monoclinic S₂Sc₃Te₂ (C2/m); DFT-r2SCAN; g(EF) 0.30 per eV per atom
tetragonal Cu₄Si₆Zr₃ (I4/mmm); DFT-r2SCAN; volume per atom 14.9 Å³ per atom [measured: volume = 15.17 Å³/atom (diffraction)]
C15H10MnO7 (C2/c); r²SCAN+rVV10; electron effective mass me* along the b direction 2.5 m0; effective electron mass at 4° to the c direction 4.7 m0; effective mass of electrons at an angle of 4° to the normal of the (100) plane 17 m0
monoclinic Cl₆InRb₃Tl₂ (C2/m); DFT-HSE06; computed band gap 3.77 eV